PET-OMat-S (machine-learned potential) predicts that Cu4 Ge1 Si3 Zr4 (Pm) has a volume of 16 Å³/atom. GGA-PBEsol gives B2 Ba1 Be2 F2 O6 Zn1 (P3̄) (at 4 GPa) a volume of 10 Å³/atom. EAM (force field) predicts that Au1 Pd5 (Cmmm) has a volume of 15 Å³/atom. HSE06+D3(BJ) gives C₁₈H₁₆N₄O₂ (P1̄) (at 4 GPa) a volume of 8 Å³/atom. In the lab, C18H16N4O2 (P-1) at ambient pressure shows a volume of 9.43 Å³/atom (293 K, diffraction). GGA-PBEsol predicts that Al1 As2 Ga1 N4 (I4̄) has a volume of 13 Å³/atom. r2SCAN+SOC predicts that Ga2 Ru1 Sc3 Zn3 (P6̄2m) has a volume of 17 Å³/atom. r²SCAN gives Ag1 Au1 K2 S2 (P6̄m2) a volume of 25 Å³/atom. EAM (force field) predicts that Fe2 Ni3 Pd3 (Pm) (-1.5% biaxial strain in the (001) plane) has a volume of 13 Å³/atom. GGA-PBEsol gives Ag1 Co2 Ti2 (P4/mbm) a volume of 13 Å³/atom. HSE predicts that K3SiTe3 (C2/m) has a volume of 38 Å³/atom. In experiments on K3SiTe3 (C2/m), the volume is 37.13 Å³/atom (diffraction). r2SCAN+rVV10 gives Bi2 Ge1 Sb2 Te7 (P3̄m1) a volume of 33 Å³/atom. r2SCAN+D4 predicts that Kr (Fm3̄m) (at 3 GPa) has a volume of 34 Å³/atom. HSE06+D3(BJ) gives C6F8O4 (P-1) (at 1.5 GPa) a volume of 11 Å³/atom. r²SCAN predicts that As1 K1 S3 (Immm) has a volume of 28 Å³/atom. r2SCAN+rVV10 gives LiLa2FeO6 (R-3) (remark: not the ground state) a volume of 11 Å³/atom. r2SCAN+SOC predicts that Ag7 Sn1 (Fmmm) has a volume of 18 Å³/atom.